First-principles data

## W2MoO9 [Cmmm, #65], uniaxial [010] strain of +1%
DFT (PBEsol) results
cell parameter a: 7.392 Å
lattice constant b: 12.93 Å
cell length c: 3.801 Å
ρ: 5.557 g/cm3
mean nearest-neighbour distance: 1.903 Å
minimum first-shell distance around O: 1.900 Å

## Ge4SSe2Te [Pm, #6], uniaxial [010] strain of -2%
rev-vdW-DF2 results
cell parameter a: 4.538 Å
lattice constant b: 3.844 Å
cell length c: 11.09 Å
ρ: 5.218 g/cm3
mean nearest-neighbour distance: 2.554 Å
minimum first-shell distance around Se: 2.581 Å

## ordered Ga0.5Al0.5As [P3m1, #156], +4.5% (0001) biaxial strain
DFT (PBEsol) results
cell parameter a: 4.191 Å
cell length c: 19.44 Å
ρ: 4.154 g/cm3
mean nearest-neighbour distance: 2.482 Å
minimum first-shell distance around As: 2.477 Å
distance from arsenic to the furthest atom in its first coordination sphere: 2.540 Å

## RhBi2 [P21/c, #14]
r2SCAN meta-GGA results
cell parameter a: 6.955 Å
lattice constant b: 6.867 Å
cell length c: 7.009 Å
ρ: 11.60 g/cm3
mean nearest-neighbour distance: 2.717 Å
conventional-cell β: 117.0 deg
expt.: a = 6.921, b = 6.795, c = 6.961 Å (on the paper's own axes), density 12.06 g/cm³ (α, powder, 293 K, annealed at 250 C, immersion in CCl4)

## GST124 [R3m, #160], +3% (0001) biaxial strain
rev-vdW-DF2 results
cell parameter a: 4.407 Å
cell length c: 39.98 Å
ρ: 6.123 g/cm3
mean nearest-neighbour distance: 3.023 Å
minimum first-shell distance around Sb: 3.041 Å
distance from antimony to the furthest atom in its first coordination sphere: 3.237 Å
expt.: unstrained GeSb2Te4 (stable, layered, R-3m): density 6.467 g/cm³ (calculated from lattice parameters)

## KRbCd2O3 [R-3m, #166]
DFT (PBE) results
cell parameter a: 6.903 Å
cell length c: 15.20 Å
ρ: 3.157 g/cm3
mean nearest-neighbour distance: 2.438 Å
minimum first-shell distance around K: 3.451 Å
distance from potassium to the furthest atom in its first coordination sphere: 3.451 Å

## CaCo9Zn2 [R-3m, #166]
DFT (PBE) results
cell parameter a: 4.854 Å
cell length c: 23.11 Å

## Sr3CaSe4 [Cmmm], -0.8% biaxial strain in the (001) plane
DFT (PBE) results
cell parameter a: 8.726 Å
lattice constant b: 12.34 Å
cell length c: 4.421 Å
ρ: 4.317 g/cm3
mean nearest-neighbour distance: 3.063 Å
minimum first-shell distance around Se: 3.028 Å

## tin monoxide [Cmce, #64]
rVV10 results
cell parameter a: 4.619 Å
lattice constant b: 5.316 Å
cell length c: 12.24 Å
ρ: 5.956 g/cm3
mean nearest-neighbour distance: 2.183 Å
minimum distance from Sn to any other atom: 2.183 Å
expt.: SnO (P4/nmm): density 6.5 g/cm³

## B20 ruthenium monosilicide
DFT (PBE) results
cell parameter a: 4.740 Å
ρ: 8.056 g/cm3
mean nearest-neighbour distance: 2.400 Å
minimum distance from Ru to any other atom: 2.400 Å
expt.: a = 4.703 Å (FeSi type), density 8.3 g/cm³ (cubic, T^4)

## MgSiO3 [R3c]
DFT (PBE) results
cell parameter a: 4.877 Å
cell length c: 12.57 Å
ρ: 3.863 g/cm3
mean nearest-neighbour distance: 1.820 Å
expt.: MgSiO3 (orthopyroxene, Pbca): density 3.198 g/cm³

## ordered SnS1.75Se0.25 [R3m, #160]
DFT (PBE) results
cell parameter a: 7.522 Å
cell length c: 18.20 Å
ρ: 4.346 g/cm3
mean nearest-neighbour distance: 2.609 Å

## Li5CrNi4O10 [R-3m, #166]
PBE+U results
cell parameter a: 2.916 Å
cell length c: 71.87 Å

## mu-Nb6Fe7, -1% (0001) biaxial strain
DFT (PBE) results
cell parameter a: 4.818 Å
cell length c: 26.84 Å
ρ: 8.754 g/cm3
mean nearest-neighbour distance: 2.555 Å
minimum first-shell distance around Fe: 2.406 Å
distance from iron to the furthest atom in its first coordination sphere: 2.887 Å

## Cu8O2SeS [F-43m, #216]
DFT (PBEsol) results
cell parameter a: 9.218 Å
ρ: 5.523 g/cm3
mean nearest-neighbour distance: 1.889 Å
minimum first-shell distance around O: 1.809 Å
distance from oxygen to the furthest atom in its first coordination sphere: 1.862 Å

## YAgOTe [P3m1, #156]
DFT (PBEsol) results
cell parameter a: 4.010 Å
cell length c: 6.435 Å
ρ: 6.309 g/cm3
mean nearest-neighbour distance: 2.363 Å

## B2NP [R3m]
DFT (PBE) results
cell parameter a: 2.914 Å
cell length c: 14.47 Å
ρ: 3.118 g/cm3
mean nearest-neighbour distance: 1.694 Å
minimum first-shell distance around P: 1.854 Å
distance from phosphorus to the furthest atom in its first coordination sphere: 1.965 Å

## Sr2ZrSnO6 [Fm-3m, #225]
DFT (PBEsol) results
cell parameter a: 8.184 Å
ρ: 5.831 g/cm3
mean nearest-neighbour distance: 2.210 Å

## O2-type lithium cobalt oxide, -0.75% (0001) biaxial strain
DFT (PBEsol) results
cell parameter a: 2.780 Å
cell length c: 9.419 Å
ρ: 5.154 g/cm3
mean nearest-neighbour distance: 1.937 Å
minimum first-shell distance around Co: 1.901 Å
distance from cobalt to the furthest atom in its first coordination sphere: 1.902 Å
expt.: unstrained LiCoO2 (O2, P63mc): a = 2.806, c = 9.52 Å; unstrained LiCoO2 (α-NaFeO2 type, R-3m): density 5.1 g/cm³ (theoretical (X-ray) density)

## RuCoSi4 [P4/mmm, #123], at 4 gigapascals
DFT (PBE) results
cell parameter a: 3.706 Å
cell length c: 5.940 Å
ρ: 5.542 g/cm3
mean nearest-neighbour distance: 2.319 Å
minimum first-shell distance around Ru: 2.464 Å
distance from ruthenium to the furthest atom in its first coordination sphere: 2.464 Å

## SnMoS4 [P-3m1, #164]
rev-vdW-DF2 results
cell parameter a: 3.476 Å
cell length c: 11.56 Å
ρ: 4.709 g/cm3
mean nearest-neighbour distance: 2.503 Å

## W2MoGe3Si3 [Cm, #8], +0.75% (001) biaxial strain
DFT (PBE) results
cell parameter a: 12.42 Å
lattice constant b: 4.682 Å
cell length c: 4.641 Å
ρ: 9.602 g/cm3
mean nearest-neighbour distance: 2.631 Å
minimum first-shell distance around Si: 2.587 Å

## CaCdO2 [P4/mmm, #123], +2.4% (001) biaxial strain
DFT (PBE) results
cell parameter a: 3.480 Å
cell length c: 4.713 Å
ρ: 5.368 g/cm3
mean nearest-neighbour distance: 2.356 Å
minimum first-shell distance around O: 2.356 Å
distance from oxygen to the furthest atom in its first coordination sphere: 2.461 Å

## ordered ZnS0.5Se0.5 [P-4m2, #115], uniaxial [001] strain of +2.4%
DFT (PBE) results
cell parameter a: 3.921 Å
cell length c: 5.722 Å
ρ: 4.563 g/cm3
mean nearest-neighbour distance: 2.407 Å
minimum first-shell distance around Se: 2.470 Å
distance from selenium to the furthest atom in its first coordination sphere: 2.470 Å